Calculated properties

* BiCa₂LaO₆ (C2/m, no. 12), on the lattice of Ca2LaNbO6: HISS theoretical smallest valence-to-conduction band gap at the same k-point 4.452 eV
* GeSe2 (I-42d), +3% biaxial strain in the (110) plane: r²SCAN (remark: without LO-TO splitting) top zone-centre optical mode 290 cm-1
* AlGa₃PSb₃ (Cm, no. 8): MACE-MPA-0 (machine-learned potential) (remark: without LO-TO splitting) top zone-centre optical mode 375 cm-1
* Ag₄GeSe₆Si (Cm, no. 8): MACE-MPA-0 (machine-learned potential) compression modulus 39 GPa
* As₂Ga₄PSb (R3m, no. 160): GGA-PBEsol volume 23.4 Å3/atom
* Ga₃InN₄ (R3m, no. 160): PBEsol0 theoretical band-gap energy 2.50 eV [experiment: In0.25Ga0.75N (alloy, wurtzite, P63mc): band gap = 2.71 eV (film, spectroscopic ellipsometry)]
* Ga4C2SSe (I-4): mBJ electron effective mass m* 0.34 m0
* CoLu₂MgO₆ (R3̄, no. 148): PBEsol+U (remark: doubtful: the run may have ended in a false, metastable or unconverged electronic or spin state) theoretical band-gap energy 0.00 eV
* Al₅B₃Zr₄ (P6̄m2, no. 187): PET-OMAD-S (machine-learned potential) compression modulus 131 GPa
* Ba₄PoTe₃ (Pm3̄m, no. 221), +0.8% biaxial strain in the (001) plane: r²SCAN theoretical band-gap energy 1.95 eV
* Cd₃Hg₂Se₆Zn (P1, no. 1): Stillinger-Weber (force field) volume 27.0 Å3/atom
* LaAgCuAl3 (P-6m2): r²SCAN room-temperature resistivity 17.6 μΩ-cm
* Be₃CdSeTe₃ (R3m, no. 160): TM direction-averaged hole mass mh (harmonic mean) 0.379 m0
* SrCO₃ (strontium carbonate) (P2₁/m, no. 11): GGA-PBEsol direction-averaged hole mass mh (harmonic mean) 1.934 m0, arithmetic mean of the Voigt and Reuss shear moduli 27.65 GPa, VRH Young's modulus 72.13 GPa, largest normal-mode wavenumber at the simulation cell's Brillouin-zone center 1455 cm-1, Poisson's ratio (Voigt–Reuss–Hill average) 0.304, polycrystalline longitudinal elastic wave velocity vl 5.136 km/s [experiment: SrCO3 (Pnma): shear modulus = 31 GPa (Brillouin scattering), longitudinal speed of sound = 5.3 km/s (isotropic average from Brillouin elastic constants)]
* Pb₂S₃SeSn₂ (Cm, no. 8): r²SCAN (remark: without LO-TO splitting) top zone-centre optical mode 221 cm-1
* BiBrCa₂ (R3̄m, no. 166), +1% uniaxial strain along [0001]: HSE theoretical band-gap energy 1.13 eV
* HfZr2GeO8 (C2/m): GGA-PBEsol arithmetic mean of the Voigt and Reuss shear moduli 101.7 GPa, VRH Young's modulus 263.5 GPa, Poisson's ratio (Voigt–Reuss–Hill average) 0.295, polycrystalline longitudinal elastic wave velocity vl 7.288 km/s, vt (polycrystal) 3.930 km/s
* Rh₃Ti₂Y (P4/mmm, no. 123), on the lattice of YHf2Rh3: HSE (remark: without LO-TO splitting) top zone-centre optical mode 261 cm-1
* MgZnHgO3 (P2/m): HSE average bond length from Zn to its 6 closest atoms 2.140 Å, average bond length from Mg to its 6 closest atoms 2.129 Å
* CrN₂ (chromium dinitride) (P6̄m2, no. 187): BEEF-vdW (remark: without LO-TO splitting) top zone-centre optical mode 1114 cm-1
* Cu4Co4Pt2MnNi (I4/mmm): r²SCAN ρ 11.21 g cm⁻³, mean nearest-neighbour distance 2.555 Å, unit-cell edge length a 3.673 Å, lattice parameter c 21.82 Å, average bond length from Ni to its 12 closest atoms 2.571 Å, average bond length from Mn to its 12 closest atoms 2.571 Å
* 1T-vanadium disulfide: PBEsol+DMFT maximum dynamically screened moment of a d shell in the paramagnetic state 0.469 μB, largest instantaneous d-shell moment m_inst 1.839 μB, quasi-particle mass in units of the bare band mass 1.456
* quaternary Heusler CoMnNiSn (F4̄3m, no. 216): HSE net magnetization 1.51 μB/atom [experiment: saturation moment per atom = 1.2 μB (5 K, magnetisation isotherm to 50 kOe)]
* Al₅Ru (P6̄2m, no. 189): r²SCAN phonon resistivity ρph perpendicular to c at T = 300 K 38.99 μΩ-cm, phonon contribution to the c-axis resistivity at 300 K 31.66 μΩ-cm, electron-phonon coupling constant λ 0.570, electron mean free path at 300 K 5.051 nm